Calculated properties

Q: What does MACE-MPA-0 (machine-learned potential) give for Co6MnO8 (R-3m, #166) (remark: doubtful)?
A: The K0 is 130 GPa.

Q: What does MACE-MPA-0 (machine-learned potential) give for BaCaO6Sn2 (P4/mmm, #123)?
A: The K0 is 142 GPa.

Q: What does PET-OMAD-S (machine-learned potential) give for Si2TaZr (Pmc21, #26)?
A: The K0 is 163 GPa.

Q: What does PBEsol give for AlIn3AsSb3 (R3m)?
A: The K0 is 47 GPa.

Task: estimate the PBEsol result for LuAuSn (F-43m).
Answer: K0 96 GPa

Task: estimate the PET-OMat-S (machine-learned potential) result for Si2Ti2Y (P-3m1, #164).
Answer: K0 79 GPa

Q: What does MACE-MPA-0 (machine-learned potential) give for AlGaGd2O6 (C2/m, #12)?
A: The K0 is 157 GPa.

Q: What does MACE-MPA-0 (machine-learned potential) give for BInLi3 (Pm-3m, #221) (lattice parameters set to Sc3BIn values)?
A: The K0 is 11 GPa.

Q: What does EAM (force field) give for Fe2NiPt (Cmmm, #65)?
A: The K0 is 172 GPa.

Task: estimate the MACE-MPA-0 (machine-learned potential) result for Ba2O9PbTi3 (Cmm2, #35).
Answer: K0 71 GPa

Q: What does PET-OMAD-S (machine-learned potential) give for AlGaHgTe4 (I-4, #82)?
A: The K0 is 28 GPa.

Q: What does PBE+D3(BJ) give for Mo4S2Se3Te3 (P3m1, #156)?
A: The K0 is 54 GPa.

Task: estimate the PBE result for CGe2Si3 (P3m1, #156).
Answer: K0 87 GPa

Q: What does SevenNet-0 (machine-learned potential) give for Hg4SSe3 (Pm)?
A: The K0 is 43 GPa.

Task: estimate the EAM (force field) result for WCuAl10 (R-3).
Answer: K0 89 GPa

Task: estimate the PBEsol result for Ga3Ta2 (P4/m, #83).
Answer: K0 160 GPa

Task: estimate the MACE-MPA-0 (machine-learned potential) result for AlN5Ti4 (C2/m, #12).
Answer: K0 248 GPa

In experiments on La (P63/mmc), the bulk modulus is 24.3 GPa (298 K, isothermal).
Task: estimate the CHGNet 0.3.0 (machine-learned potential) result for bcc lanthanum (remark: doubtful: the cell is unstable against strain in DFT).
Answer: K0 17 GPa

Q: What does LDA give for VWN2 (P-3m1)?
A: The K0 is 401 GPa.

Task: estimate the SevenNet-0 (machine-learned potential) result for C2SiTi (P-4m2, #115).
Answer: K0 190 GPa

Q: What does PET-OMat-S (machine-learned potential) give for Li8TaO6 (R-3)?
A: The K0 is 101 GPa.

Task: estimate the SevenNet-0 (machine-learned potential) result for Zr3GeO8 (R-3m).
Answer: K0 210 GPa

Task: estimate the r2SCAN result for magnesium tin nitride (P3m1, #156).
Answer: K0 126 GPa

Q: What does PBEsol give for half-Heusler HfPdSn (F-43m, #216)?
A: The K0 is 138 GPa.

Task: estimate the LDA result for gold(I) bromide (Fm-3m, #225).
Answer: K0 79 GPa

Q: What does PET-OMat-S (machine-learned potential) give for HfSiC2 (P3m1)?
A: The K0 is 164 GPa.

Q: What does MACE-MPA-0 (machine-learned potential) give for As2B2InP (P3m1, #156)?
A: The K0 is 81 GPa.

In experiments on Se (P3121), the bulk modulus is 8.3 GPa (298 K).
Task: estimate the PET-MAD-S 1.6+D3(BJ) (machine-learned potential) result for selenium (P3121, #152) (remark: doubtful: it relaxed to a cell whose proportions differ from the given one's by over 8%).
Answer: K0 13 GPa

Measurements on Sn (Fd-3m) find a bulk modulus of 42.6 GPa (α (diamond cubic)).
Task: estimate the PBE result for α-tin (Fd-3m, #227).
Answer: K0 36 GPa

Task: estimate the SevenNet-0 (machine-learned potential) result for Al6Co2Ni (P-3m1, #164).
Answer: K0 132 GPa

Task: estimate the SevenNet-l3i5 (machine-learned potential) result for Th5Sb3 (P63/mcm).
Answer: K0 72 GPa

In experiments on NbN (hexagonal epsilon-NbN, P63/mmc), the bulk modulus is 360 GPa (powder, synchrotron XRD in diamond-anvil cell).
Task: estimate the r2SCAN result for niobium nitride (I41md, #109).
Answer: K0 332 GPa